Computed values

When MgNiPt4Zn4 (P4/m, No. 83) is calculated with DFT-r2SCAN, the atomic volume is 13.9 Å^3/atom.
When Ta9S2 (I4/mmm, No. 139) is calculated with r2SCAN+rVV10, the atomic volume is 17.4 Å^3/atom.
We ran DFT-r2SCAN on BaPb9W10O40 (I-4, No. 82) and found that its atomic volume is 15.2 Å^3/atom.
When RbScTe2 (R-3m, No. 166) is calculated with r2SCAN+rVV10, the atomic volume is 33.8 Å^3/atom.
When La6Ac2O10NF (P2/m, No. 10) is calculated with DFT-r2SCAN, the atomic volume is 17.1 Å^3/atom.
When CrVO3 (R32) is calculated with r2SCAN+U, the atomic volume is 9.9 Å^3/atom.
When MgGe2Te2 (P-3m1, No. 164) is calculated with r2SCAN+rVV10, the atomic volume is 27.9 Å^3/atom.
We ran DFT-r2SCAN on Ca4SnS5 (C2/m, No. 12) and found that its atomic volume is 23.6 Å^3/atom.
When Lu2RuAl (P4/mmm) is calculated with DFT-r2SCAN, the atomic volume is 19.8 Å^3/atom.
When Ti8IrTaO20 (I-4, No. 82) is calculated with DFT-r2SCAN, the atomic volume is 11.6 Å^3/atom.
We ran DFT-r2SCAN on Gd2O3 (R-3m) and found that its atomic volume is 14.2 Å^3/atom. Experiment gives Gd2O3 (Ia-3) a volume of 15.70 Å³/atom (diffraction).
We ran SCAN on MgZn2Be2Te5 (P-4m2, No. 115) and found that its atomic volume is 26.8 Å^3/atom.
We ran DFT-r2SCAN on Ge7Si (R3m, No. 160) and found that its atomic volume is 22.4 Å^3/atom.
When In4AlAs5 (I-4, No. 82) is calculated with DFT-HSE06, the atomic volume is 27.2 Å^3/atom.
When Hf5Zr15O37S (P1) is calculated with r2SCANh, the atomic volume is 12.1 Å^3/atom.
When Ni6Ir15Cu2Au4 (C2/m) is calculated with DFT-r2SCAN, the atomic volume is 13.8 Å^3/atom.